DFT results

## SnCd4Se5 (space group I-4), +2% biaxial strain in the (001) plane
PET-MAD-S 1.6 (machine-learned potential) results
elastic strain energy: 2.030 meV atom⁻¹
mean in-plane stress σ∥ (positive = tensile): 0.506 GPa

## FeNiP (space group P-62m)
AM05+SOC results
density of states within about 0.2 eV of the Fermi energy: 0.716 states/eV per atom
max. atomic spin moment ms: 1.430 μ_B
magnitude of the largest atomic orbital magnetic moment: 0.029 μ_B

## KC2N2Br (space group C2/m)
PBEsol results
remark: doubtful
electron effective mass m*: 1.19 m_e

## LaNiGa5 (space group P4/mmm)
PBEsol results
c33: 165.0 GPa
c44: 41.10 GPa
Poisson's ratio (Hill): 0.251
polycrystalline longitudinal sound velocity: 4.627 km s⁻¹
shear sound speed (polycrystalline): 2.670 km s⁻¹
elastic Debye temperature θD: 335.2 K

## beta-oxalic acid (C2H2O4)
HSE06+D3(BJ) results
cell volume per atom: 9.7 Å³ per atom
measured: volume 9.70 Å³/atom (228 K, diffraction)

## Ga2AlN2P (space group Imm2), +1.5% biaxial strain in the (100) plane
WC results
cell volume per atom: 14.3 Å³ per atom

## half-Heusler MgCuSb (space group F-43m)
mBEEF results
formation enthalpy: -0.36 eV per atom

## Al5N2P2Sb (space group R3m)
rMGGAC results
remark: doubtful
density of states within about 0.2 eV of the Fermi energy: 0.161 states/eV per atom